Task: estimate the HSE06 hybrid DFT result for HfP₂S₆ in Fdd2, No. 43.
Answer: calculated smallest valence-to-conduction band separation at the same k-point 3.36 eV

In experiments on TiO2 (Pbcn), the density is 4.39 g/cm³ (srilankite). In experiments on TiO2 (anatase, I41/amd), the smallest direct gap is 3.98 eV (experiment quoted from earlier work).
Task: estimate the r2SCANh result for titania-II.
Answer: calculated smallest valence-to-conduction band separation at the same k-point 3.98 eV, mass density 4.37 g/cm^3 and energy above the convex hull of competing phases 9 meV atom⁻¹